Calculated properties

With DFT (r2SCAN), we obtain for perovskite rubidium manganese trifluoride (+2.4% isotropic strain within the (001) plane) an atomic volume of 15.6 Å³ per atom. With DFT (r2SCAN), we obtain for rubidium auride (RbAu) (space group Pm-3m) an atomic volume of 34.4 Å³ per atom. Experiment gives it a volume of 34.41 Å³/atom (293 K, diffraction).